Computed values

| Compound | Symmetry | System | Theory | Remark | Result | experimental value |
|---|---|---|---|---|---|---|
| FH6NaO6Te | R3 | ε_[0001] = -0.8%, uniaxial | GGA-PBE | - | mean transverse normal strain 0.289 % | - |
| CN2Ti3 | P-3m1 | +1.5% biaxial strain parallel to (11-20), zero out-of-plane strain | GGA-PBE | - | E_strain 8.548 meV per atom; direction-averaged in-plane stress σip (positive for tension) 9.146 GPa | - |
| chalcopyrite zinc germanium diarsenide | - | - | GGA-PBE | - | lowest optical-branch frequency at the BZ center (negative for an imaginary mode) 66.14 cm^-1 | - |
| GeO6PbZr2 | P4/mmm | - | SevenNet-l3i5 (machine-learned potential) | - | E_f -2.2 eV/atom | - |
| hcp Ta | P63/mmc | - | PET-MAD-S 1.6 (machine-learned potential) | - | mean atomic volume 19 Å³/atom | Ta (P-421m): volume = 18.44 Å³/atom (295 K, diffraction) |
| NbSe2 | - | sheet, +0.75% biaxial strain in its plane | LDA | without LO-TO splitting | maximum zone-center phonon frequency (no LO-TO splitting) 289 cm^-1 | - |
| NaPb2O6I | Fm-3m | - | optB88-vdW | doubtful | hole effective mass (harmonic mean over directions) 2.117 m₀ | - |
| NaBrF2 | R-3m | - | PBE+SOC | - | hole effective mass (harmonic mean over directions) 2.877 m₀ | - |
| AlGaO3 | R3c | - | HSE06@PBE | - | computed energy gap 5.7 eV | AlGaO3 (alloy, R-3c): band gap = 6.45 eV (film, XPS energy-loss onset) |
| Ti2Mo2CN | I-4m2 | - | r²SCAN | - | mean atomic volume 13 Å³/atom | - |
| wurtzite GaAs | P63mc | -0.75% uniaxial strain along [11-20] | LDA | - | mean atomic volume 22 Å³/atom | unstrained GaAs (F-43m): volume = 22.59 Å³/atom (diffraction) |
| Al5PAs4 | I-4m2 | - | HSE | - | computed energy gap 2.2 eV | - |
| CGeSi2 | P3m1 | ε_[0001] = -3.6%, uniaxial | PET-OMat-S (machine-learned potential) | without LO-TO splitting | maximum zone-center phonon frequency (no LO-TO splitting) 725 cm^-1 | - |
| Ta-Ag-Co compound TaAgCo2 | P4/mmm | - | SevenNet-0 (machine-learned potential) | - | lowest optical-branch frequency at the BZ center (negative for an imaginary mode) 80.55 cm^-1 | - |
| Ti-Ta-Ni-Al compound TiTaNi2Al4 | Pmm2 | - | EAM (force field) | doubtful: it relaxed to a cell whose proportions differ from the given one's by over 8%; without LO-TO splitting | maximum zone-center phonon frequency (no LO-TO splitting) 309 cm^-1 | - |
| CaCl2-type calcium dibromide | - | (100) in-plane biaxial strain of -1.2% | vdW-DF-cx | - | mean atomic volume 32 Å³/atom | unstrained CaBr2 (Pnnm): volume = 32.74 Å³/atom (diffraction) |
| Cs2AuBiI6 (cesium gold bismuth iodide) | P4/mmm | - | r²SCAN | doubtful | mean density of states in a window of roughly ±0.2 eV centred on EF 0.178 states/eV per atom | - |
| As2Ga2InSb | P3m1 | ε_[1-100] = -1.2%, uniaxial | GGA-PBEsol | - | E_strain 0.998 meV per atom; uniaxial stress σ (positive in tension) -0.948 GPa | - |
| C2GeSi4Sn | Pm | (100) in-plane biaxial strain of +3% | GFN1-xTB (tight binding) | - | mean density of states in a window of roughly ±0.2 eV centred on EF 0.278 states/eV per atom; E_strain 13.63 meV per atom; direction-averaged in-plane stress σip (positive for tension) 4.133 GPa | - |
| CuGaSe2 | P63/mmc | +1.5% biaxial strain in the (0001) plane | GGA-PBEsol | - | E_strain 2.752 meV per atom; direction-averaged in-plane stress σip (positive for tension) 1.332 GPa | - |
| BrCsITl | P4/mmm | - | LDA | - | mean atomic volume 43 Å³/atom | - |
| TaPtTe4 (tantalum platinum telluride) | P2/m | - | PW91 | doubtful: it includes the strain energy of another functional's geometry | E_f -0.2 eV/atom | - |
| HfTi2TaO8 | Pm | - | GGA-PBEsol | - | mean density of states in a window of roughly ±0.4 eV centred on EF 0.422 states/eV per atom; spin polarization near the Fermi level 38.18 %; highest spin magnetic moment among all atomic sites 0.278 μB | - |
| cubic LaAlO3 | Pm-3m | - | GGA-PBE | - | E_f -3.3 eV/atom | La2Al2O6 (R-3c): formation enthalpy = -3588 kJ/mol (298 K) |